DFT results

Crystal	Symmetry	System	lab value	Theory	Remark	Calculated band gap [eV]
Janus SnSSe	P3m1	-	SnSSe (alloy, P-3m1): band gap = 1.59 eV (nanostructure, diffuse reflectance)	GW (G0W0 from PBE)	-	1.4
Bi₂InGaO₆	P6̄m2	-	-	HSE06 hybrid DFT	-	2.4
RbYS2	R-3m	+2% biaxial strain in the (11-20) plane	RbYS2 (R-3m): optical gap = 4.04 eV (at room temperature, from photoluminescence excitation spectra, on an Eu-doped single crystal)	DFT (PBE)	-	2.3
GaSe	-	free-standing 2D crystal	-	DFT (PBEsol)	-	2.1
YSc₂N₃	C2/m	biaxially strained by +0.5% in the (001) plane	-	PBE0	-	1.6
CuInO2	P3m1	-	-	LDA+U	-	0.0
CuGe₂Sn₃O₆	P4mm	-	-	HSE06 hybrid DFT	doubtful: a missing or small moment may come from starting with too little spin, or none	0.0
ordered WSe₁.₇₅Te₀.₂₅	Pm	-	-	HSE06@PBE	-	1.3
GeSb₂Se₂Te₂	R3̄m	pressure: 4 GPa	-	PBE+D3(BJ)	-	0.0
VMo₄	Fmmm	under uniaxial strain of -3% in the [100] direction	-	vdW-DF-cx	-	0.0
Pb₂Hg₂SSe₃	Pm	in the unit cell of Pb₂Cd₂SSe₃	-	B3PW91	-	0.0
AlN	P63/mmc	+0.75% uniaxial strain along [11-20]	unstrained AlN (wurtzite, P63mc): band gap = 5.9 eV (300 K)	HSEsol	-	6.1
Ge₂AlTaO₆	P4/mmm	-	-	PBE0	-	3.0
Nb₂ZrGeO₈	Pmm2	-	-	DFT (PBEsol)	-	0.0
Mg4PbP2Bi2	P4/mmm	-	-	r2SCAN meta-GGA	-	0.0
Mg₂SiO₄	I4/mmm	pressure: 5 GPa	Mg2SiO4 (forsterite, Pnma) at ambient pressure: optical gap = 7.5 eV (single crystal, onset of absorption, possibly excitonic, band gap may be higher, optical transmission)	GW (G0W0 from PBE)	-	6.0